At the GGA-PBEsol level, Ni3Fe in R-3m (-3.6% uniaxial strain along [0001], other dimensions held) shows a N(E) within ~0.2 eV of E$_{F}$ of 1.178 states/eV per atom, an average Fermi velocity of 2.733 10⁵ m/s, a DOS spin polarization near E$_{F}$ of -65.74 %, a largest on-site spin moment of 2.408 μB, a strain energy of 21.20 meV per atom and a stress along the uniaxial loading direction (positive for tension) of -17.98 GPa. When unstrained Fe0.25Ni0.75 (Pm-3m) is measured, the ordered moment is 3.1 μB (single crystal, for Fe, 300 K, atomically ordered, neutron scattering).
According to LAK, TiBiLa2O6 in R3 has a net magnetic moment μ of 0.1 μB/atom.
According to GGA-PBEsol, B20 CoSi in P213 (-3% biaxial strain in the (001) plane) (remark: without LO-TO splitting) has a highest-frequency Γ mode without LO–TO splitting of 484 1/cm. Measurements on unstrained CoSi (B20 cubic, P213) find a highest zone-centre phonon of 423.4 cm⁻¹ (single crystal, 40 K, inelastic neutron scattering).
At the GGA-PBE level, Cs2PtC2 in P-3m1 (+4.5% uniaxial strain along [0001]) (remark: doubtful) shows an electron band mass of 0.50 m_0.
According to r²SCAN+D3(BJ)-ATM, WS$_{2}$ in #194 (+1.2% equibiaxial strain in (0001)) has a lowest zone-centre optic mode frequency (negative when imaginary) of 23.32 1/cm.
At the r²SCAN level, anatase-type SnO$_{2}$ shows an electron band mass of 0.23 m_0. In experiments on SnO2 (P42/mnm), the electron mass is 0.3 m_e (density-of-states).
At the PBE+rVV10L level, Al$_{2}$PAs in #5 shows a calculated min. direct gap of 1.435 eV.
At the PBE+U level, Eu2CdB6O12 in R-3 shows a lattice constant a of 7.041 angstrom and a c of 17.60 angstrom.
At the PET-OMAD-S (machine-learned potential) level, cubic BaSnO$_{3}$ shows a polycrystalline shear modulus in the Voigt-Reuss-Hill approximation of 94.56 GPa, a modulus of elasticity (Hill average) of 233.2 GPa, an elastic stiffness c11 of 275.6 GPa, an elastic stiffness c12 of 80.77 GPa and an elastic stiffness c44 of 92.69 GPa. In the lab, BaSnO3 (Pm-3m) shows a shear modulus of 99.9 GPa (polycrystal, 95% dense, ultrasonic pulse-echo) and a Young's modulus of 244 GPa (powder, ultrasonic pulse-echo).
At the r²SCAN level, AlWCAs in #156 shows a N(E) within ~0.2 eV of E$_{F}$ of 0.509 states/eV per atom and an average Fermi velocity of 6.841 10⁵ m/s.
At the RPBE level, bcc Fe in #229 shows an atomic volume of 12 Å3/atom. In experiments on it, the volume is 11.78 Å³/atom (298 K, diffraction).
According to WC, TiMoN2 in P-3m1 has an average Fermi velocity of 3.754 10⁵ m/s.